HSE06 run on CaMgAl4 (F-43m) finished: calculated bandgap = 0.00 eV
HSE06 run on r-boron nitride (R3m), under 2 GPa pressure finished: calculated bandgap = 5.27 eV [observed: BN (3-layer polytype, R3m) at ambient pressure: optical gap = 5.95 eV (8 K, micro-photoluminescence)]
MGGAC run on Hf3ZrTi2Au3Cu3 (Cmm2) finished: calculated bandgap = 0.00 eV
SCAN0 run on BeCd3Se4 (I-42m) finished: calculated bandgap = 2.94 eV
r2SCAN+SOC run on Cs3AuIBr (Imm2) finished: calculated bandgap = 3.55 eV
HSE06 run on InGa3Sb4 (P3m1) finished: calculated bandgap = 0.28 eV [observed: Ga0.75In0.25Sb (alloy, F-43m): band gap = 0.5 eV (polycrystal, 300 K, electrical and optical)]
mTASK run on ZnHgS2 (Pmn21), (001) biaxial strain, ε = +0.75% finished: calculated bandgap = 1.79 eV
HSE06+D3(BJ) run on Zr2SnSe5Te (Cm) finished: calculated bandgap = 0.45 eV
LDA run on CsYSe2 (R3m) finished: calculated bandgap = 1.81 eV
DD-r2SCANH run on CsRbTe2 (Pmc21), +2% biaxial strain in the (001) plane finished: calculated bandgap = 2.48 eV
HSE06 run on pyrochlore lutetium dititanate, (001) biaxial strain, ε = -0.5% finished: calculated bandgap = 4.32 eV
HSE12 run on W2CGe (R3m) finished: calculated bandgap = 0.00 eV